First-principles data

We ran HSEsol on SiGeO4 (P2_1) and found that its calculated energy band gap is 6.13 eV.

When MgAg3 (I4/mmm) is calculated with DFT-PBEsol, the calculated energy band gap is 0.00 eV.

We ran HSEsol on a (100)-oriented film of Al3N2As (about 10 Å thick (on the ordered crystal's own axes), with Sb for the outermost As) and found that its calculated energy band gap is 1.99 eV.

We ran DFT-HSE06 on NaCl-type ytterbium monosulfide (remark: 4f levels left out) and found that its calculated energy band gap is 3.02 eV. Experiment gives YbS (Fm-3m) an optical gap of 1.1 eV (optical absorption).

When the (001) surface of B20 NiSi (P213) (6.7 Å film) is calculated with DFT (LDA), the calculated energy band gap is 0.00 eV. As measured, bulk NiSi (Pnma) has a band gap of 0 eV (metallic, no gap).

When an atomically thin sheet of HfSSe is calculated with DFT-HSE06, the calculated energy band gap is 1.44 eV.

We ran HSE06@PBE on GaSe (gallium selenide) (C2/m) and found that its calculated energy band gap is 1.37 eV. Measurements on GaSe (phase not stated) find a band gap of 2.03 eV.

We ran DFT-PBEsol on the Sc2InN3(1 0 0) surface (C2/m) (9.6 Å film) and found that its calculated energy band gap is 0.00 eV.

When LiOH (lithium hydroxide) (P4/nmm) is calculated with HSE06@PBE, the calculated energy band gap is 6.18 eV.

We ran HSE06@PBE on the (110) surface of zinc-blende GaP (F-43m) (7.8 Å film) and found that its calculated energy band gap is 1.96 eV. In experiments on bulk GaP (F-43m), the band gap is 2.24 eV (300 K).

We ran HSE06@PBE on a (110)-oriented film of AlAs (aluminum arsenide) (about 14 Å thick, with Sb for the outermost As) and found that its calculated energy band gap is 0.87 eV.

We ran DFT-PBE on the (010) surface of SnSiO4 (Cmmm) (6.5 Å film) and found that its calculated energy band gap is 1.52 eV.

When CsCl-type cesium iodide (Pm-3m) is calculated with DFT-PBEsol, the calculated energy band gap is 3.52 eV. In the lab, CsI (Pm-3m) shows a band gap of 6.0 eV (approximate, undoped).

We ran rev-vdW-DF2 on the WGeSi(1 1 0) surface (I4mm) (13.8 Å film) and found that its calculated energy band gap is 0.00 eV.

When NbN (niobium nitride) (P-62m) is calculated with DFT-PBEsol, the calculated energy band gap is 0.00 eV. Experimentally, NbN (Fm-3m) has a band gap of 0 eV (a metal, no gap).

We ran vdW-DF-cx on MoSn2 (P6_222) and found that its calculated energy band gap is 0.19 eV.